| formula | space group | experiment | functional | longitudinal acoustic velocity (v_L) [km s⁻¹] | speed of sound (shear) [km s⁻¹] | Debye temperature (Θ_D) [K] |
|---|---|---|---|---|---|---|
| YCo3B2 | P6/mmm | Debye temperature 573 K (calorimetric, specific heat) | revTPSS | 7.41 | 4.30 | 645 |
| A15 triniobium aluminide | - | longitudinal speed of sound 5.76 km/s (polycrystal, 300 K), Debye temperature 290 K | revTPSS | 5.51 | 2.30 | 287 |
| rhombohedral Sb2Te3 | R-3m | longitudinal speed of sound 2.95 km/s (polycrystal, 300 K, resonant ultrasound), transverse speed of sound 1.75 km/s (polycrystal, 300 K, resonant ultrasound), Debye temperature 160 K | DFT (LDA) | 3.45 | 2.02 | 204 |
| ruthenium (Ru) | - | longitudinal speed of sound 6.75 km/s (single crystal), transverse speed of sound 3740 m/s, or 3.74 km/s (hcp), Debye temperature 580 K (A3) | optB88-vdW | 6.83 | 3.97 | 546 |
| silver (Ag) | - | longitudinal speed of sound 3600 m/s (typical value), transverse speed of sound 1.61 km/s (polycrystal, 295 K), Debye temperature 215 K (representative value) | BLYP | 3.15 | 1.36 | 169 |
| scheelite YLF | - | - | PBE+D3 | 5.66 | 2.89 | 417 |
| BiCuOSe | P4/nmm | longitudinal speed of sound 3.29 km/s (298 K), transverse speed of sound 1900 m/s (298 K), Debye temperature 243 K (from elastic constants) | r2SCAN+D4 | 3.93 | 2.01 | 258 |
| cubic perovskite barium iridate | - | BaIrO3 (3C): Debye temperature 335 K (calorimetric, low-temperature specific heat) | DFT (LDA) | 5.60 | 2.87 | 413 |
| rock-salt lanthanum nitride | - | Debye temperature 300 K (B1, calorimetric, computed per mole of metal atoms, not per mole of all atoms, low-temperature specific heat) | vdW-DF-cx | 5.66 | 3.18 | 400 |
| cubic Ce3Pd3Bi4 | I-43d, no. 220 | - | SCAN | 3.59 | 1.90 | 217 |
| hexagonal tungsten carbide | - | longitudinal speed of sound 7.18 km/s (ceramic, 98.5% dense, sound velocity measurement), transverse speed of sound 4.3 km/s (ceramic, hot-pressed, 2.8 wt% W2C, about 1% porosity), Debye temperature 617 K (from elastic constants, per gram-atom of alloy) | revPBE | 6.97 | 4.25 | 633 |
| AlB2-type manganese diboride | - | Debye temperature 630 K (calorimetric, low-temperature heat capacity) | DFT (r2SCAN) | 8.81 | 5.55 | 901 |
| cubic Ca3Al2Si3O12 | Ia-3d, no. 230 | longitudinal speed of sound 9.33 km/s (from the bulk and shear moduli), transverse speed of sound 5.453 km/s (grossular garnet, 300 K, isotropic average from elastic moduli), Debye temperature 819 K (298 K, from elastic constants) | rVV10 | 9.11 | 5.33 | 799 |
| chalcopyrite cadmium germanium arsenide | I-42d, no. 122 | longitudinal speed of sound 3.78 km/s, Debye temperature 253 K (single crystal) | vdW-DF-cx | 4.16 | 2.23 | 251 |
| skutterudite LaOs4Sb12 | - | Debye temperature 270 K (single crystal, calorimetric, relaxation calorimetry) | optB86b-vdW | 4.33 | 2.41 | 273 |
| rutile chromium dioxide | P42/mnm, no. 136 | - | optB86b-vdW | 9.01 | 4.83 | 743 |
| L12 trinickel aluminide | - | Debye temperature 438 K (from elastic constants, Leibfried method) | BEEF-vdW | 6.24 | 3.39 | 489 |
| rhombohedral boron carbide | - | longitudinal speed of sound 14.04 km/s (polycrystal, ultrasonic), transverse speed of sound 8.77 km/s (ceramic, 298 K, hot-pressed, 97% purity, about 99% dense, unstressed, ultrasonic pulse-echo), Debye temperature 1300 K (rhombohedral) | optB88-vdW | 13.7 | 8.51 | 1427 |
| zinc-blende GaAs | F-43m | longitudinal speed of sound 5150 m/s, transverse speed of sound 3.35 km/s (300 K), Debye temperature 344 K (0 K) | optB86b-vdW | 4.81 | 2.83 | 325 |
| beta-magnesium silicide | - | Debye temperature 450 K | vdW-DF3-opt2 | 7.62 | 4.79 | 568 |
| hexagonal BaSn5 | P6/mmm, no. 191 | Debye temperature 182 K (roughly, from the low-temperature heat capacity, on a single crystal) | PBE+D3 | 3.08 | 1.63 | 174 |
| tetragonal RuIn3 | P42/mnm, no. 136 | Debye temperature 258 K (single crystal, calorimetric, specific heat) | RPBE | 4.18 | 2.41 | 276 |
| titanium silicon carbide MAX phase | - | longitudinal speed of sound 9100 m/s (312 MAX phase), transverse speed of sound 5570 m/s (312 MAX phase), Debye temperature 784 K (312 MAX phase, from elastic constants) | r2SCAN+D3 | 9.42 | 5.80 | 836 |
| δ-hafnium nitride | - | Debye temperature 421 K (B1, calorimetric, computed per mole of metal atoms, not per mole of all atoms, low-temperature specific heat) | r2SCAN+rVV10 | 6.08 | 3.48 | 503 |
| B1 silver chloride | - | longitudinal speed of sound 3.132 km/s (rock salt, 293 K, Hill average of single-crystal constants, ultrasonic pulse), transverse speed of sound 1.194 km/s (rock salt, 293 K, Hill average of single-crystal constants, ultrasonic pulse), Debye temperature 161 K (single crystal, from elastic constants) | BEEF-vdW | 2.94 | 1.19 | 140 |
| L12 Cu3Au | Pm-3m | Debye temperature 285 K (calorimetric, low-temperature limit) | rVV10 | 4.07 | 1.90 | 263 |
| V2CAs MAX phase | - | Debye temperature 444 K (211 MAX phase, calorimetric) | rev-vdW-DF2 | 7.43 | 4.24 | 612 |
| chalcopyrite silver gallium sulfide | - | Debye temperature 255 K (single crystal) | AM05 | 4.58 | 2.21 | 265 |
| CsCl-type TmCd | - | - | vdW-DF2 | 3.07 | 1.58 | 171 |
| perovskite gadolinium manganite | - | Debye temperature 474 K (orthorhombic, 300 K) | LAK | 5.95 | 3.20 | 462 |
| RbOs2O6 | Fd-3m | Debye temperature 230 K (beta-pyrochlore, powder, 1 K, calorimetric, specific heat) | MS2 | 6.01 | 3.49 | 473 |
| cubic Laves phase HfV2 | - | Debye temperature 187 K (Laves phase, calorimetric) | LAK | 4.71 | 2.44 | 312 |